Compound  Symmetry  System  Functional  Remark  Result  lab value
cubic lithium nitride  Pm-3m  +2% uniaxial strain along [001], other dimensions held  HSE06  -  calculated band-gap energy 1.63 eV  unstrained Li3N (hexagonal alpha-Li3N, P6/mmm): band gap 2.18 eV (single crystal, optical measurement)
orthorhombic Sc<sub>2</sub>ZrPt<sub>3</sub>  Immm  -  PBEsol  without LO-TO splitting  highest optical phonon frequency at Γ 229 cm-1  -
La6LuScO2  Fm-3m  +1% biaxial strain in the (001) plane  HISS+SOC  -  calculated band-gap energy 0.00 eV  -
orthorhombic Ta<sub>3</sub>P<sub>5</sub>  Cmcm  +3% biaxial strain in the (010) plane, other dimensions held  HSE06  -  calculated band-gap energy 0.00 eV  -